Mo$_2$Ag$_2$CuAl$_3$ (P4mm) was studied in PBEsol, where its B$_0$ equals 155 GPa.

C$_5$H$_6$N$_2$O$_4$ (P$\bar{1}$) ((010) in-plane biaxial strain of +2%) was studied in DD-RSH-CAM, where its theoretical direct band gap equals 7.719 eV.

Within PBEsol, Ta$_6$W$_5$Mo (Immm) is found to have a Debye temperature derived from elastic moduli of 279.2 K.

Within r2SCAN+D4, In4Te2SeS (R3m) is found to have an atomic volume of 32.0 Å³ per atom.

Within r2SCAN+rVV10, MoOBr$_2$ (C2/m) (P = 4 GPa) is found to have an atomic volume of 19.6 Å³ per atom.

NbMoF$_6$ (Fm$\bar{3}$m) was studied in WC, where its electronic density of states near the Fermi level (within about 0.2 eV) equals 0.578 states/eV per atom, its spin polarization around the Fermi energy equals -100 % and its largest on-site spin moment equals 2.072 μ_B.

Nb$_3$Co$_2$NiSi$_3$ (P3m1) was studied in r2SCAN, where its atomic volume equals 15.1 Å³ per atom.

BeGa$_2$Te$_4$ (I$\bar{4}$) ((001) in-plane biaxial strain of -1%) was studied in GLLB-SC, where its theoretical E$_g$ equals 1.48 eV.

Within PBEsol, MgGa$_2$Te$_4$ (I422) (P = 4 GPa) is found to have a R at 589 nm of 48.66 %, a real part of the complex refractive index at 589 nm of 4.749, an imaginary part of the refractive index at 589 nm of 1.987, a real part of the complex refractive index at 193 nm of 1.168 and an imaginary part of the refractive index at 193 nm of 2.383.

C$_6$H$_{18}$Cr$_2$N$_{12}$ (R$\bar{3}$) was studied in r2SCAN, where its largest on-site spin moment equals 2.699 μ_B.

Cs$_4$Au$_2$AsP (Amm2) was studied in PET-OMAD-S (machine-learned potential), where its atomic volume equals 34.1 Å³ per atom.

Fe$_4$PdPtB$_4$ (P4/m) (non-spin-polarized) was studied in LDA (remark: doubtful: it includes the strain energy of another functional's geometry), where its total energy with respect to the ferromagnetically initialised solution equals 109.1 meV per Fe atom.

Ni$_2$Co$_5$Cu (Cmmm) was studied in r2SCAN, where its electronic density of states near the Fermi level (within about 0.2 eV) equals 0.855 states/eV per atom, its spin polarization around the Fermi energy equals -70.03 %, its largest on-site spin moment equals 1.974 μ_B and its element-resolved orbital moment for the most magnetic element equals 0.081 μ_B.

Within rSCAN, Heusler TiCo$_2$Sn (Fm$\bar{3}$m) ((110) in-plane biaxial strain of -1.5%) is found to have an electronic density of states near the Fermi level (within about 0.2 eV) of 0.221 states/eV per atom, an average v$_F$ of 4.356 10⁵ m/s, a spin polarization around the Fermi energy of 99.59 % and a largest on-site spin moment of 1.165 μ_B. As measured, unstrained TiCo2Sn (Fm-3m) has an ordered moment of 1.03 μB (for Co, Moment per Co).

MgCd$_5$Se$_2$Te$_4$ (P3m1) was studied in HSE06, where its atomic volume equals 32.9 Å³ per atom.

In2AlAs3 (Cm) was studied in mBJ, where its effective mass of electrons equals 0.09 m_e.

MnAuZn6 (P4/mmm) (no spin) was studied in PBEsol, where its electronic density of states near the Fermi level (within about 0.4 eV) equals 0.712 states/eV per atom and its energy referenced to the solution from a ferromagnetic initial guess equals 624.9 meV per Mn atom.

Within SevenNet-l3i5 (machine-learned potential), Al$_4$NP$_2$As (Pmm2) is found to have a lowest optical phonon frequency at Γ (imaginary shown as negative) of 100.2 cm-1.

monoclinic CaC$_2$-II was studied in r2SCAN, where its theoretical E$_g$ equals 2.20 eV.

LaYNi$_4$Si$_4$ (Cmmm) was studied in r2SCAN, where its atomic volume equals 15.5 Å³ per atom.

Mg$_3$PdAu$_5$Zn$_3$ (Imm2) was studied in HSEsol, where its theoretical E$_g$ equals 0.00 eV.

Within HISS+SOC, C$_6$H$_5$BrN$_2$ (P$\bar{1}$) (P = 2 GPa) (remark: doubtful) is found to have an effective mass of electrons of 3.46 m_e.

TaSn$_2$S$_3$Se$_3$ (P3m1) (constrained to the TaPt$_2$S$_3$Se$_3$ lattice) was studied in r2SCAN+rVV10, where its theoretical E$_g$ equals 0.00 eV.

Within PBEsol, La3Ni2Ge2 (Immm) is found to have an atomic volume of 22.8 Å³ per atom.